Computed values

r²SCAN predicts that In2Ga3O6N [R3m] has a bulk modulus B0 of 195 GPa.
r²SCAN gives VO [Cmcm] a bulk modulus B0 of 192 GPa.
HSE gives Ga3AlO6 [R-3] a calculated minimum vertical gap between the valence and conduction bands of 5.42 eV and a calculated E_gap with SO coupling of 5.21 eV. When Al0.5Ga1.5O3 (alloy, monoclinic beta, C2/m) is measured, the band gap is 5.15 eV (film, XPS energy loss onset).
GGA-PBEsol gives Pt4PbGe6P6 [R-3] a volumetric mass density of 9.07 g/cc, a decomposition energy ΔEd (compound minus competing phases) of 35 meV/atom and a D(EF) of 0.11 per eV per atom.
r2SCAN+rVV10 predicts that the (101) facet of BaPt(CN)4 [P4/mcc] has an E_surf of 0.23 J/m^2.
r2SCAN+rVV10 predicts that CsNaSn2Sb2 [R-3m] has a shear modulus μ of 16 GPa and a Young modulus of 39 GPa.
r²SCAN predicts that the (210) facet of Ca2PdH4 [Pnma] has an E_surf of 0.67 J/m^2.
r²SCAN predicts that W4Re3CN2 [P-6m2] has a calculated band gap of 0.00 eV.
r2SCAN+U predicts that Ag4Mn3O8 [P41212] has a magnetic moment per atom of 0.60 Bohr magnetons per atom.
r2SCAN+rVV10 predicts that Y3Ag3Bi4 [P3m1] (no spin) has a V/N of 28.0 Å³ per atom.
r2SCAN+rVV10 predicts that Te5S [C2] (temperature: 300) has a r2SCAN BTE lattice thermal conductivity along c at 300 K of 2.01 W/m-K.
r²SCAN gives BaSrAu3 [Cmcm] a ΔEf of -0.82 eV/atom.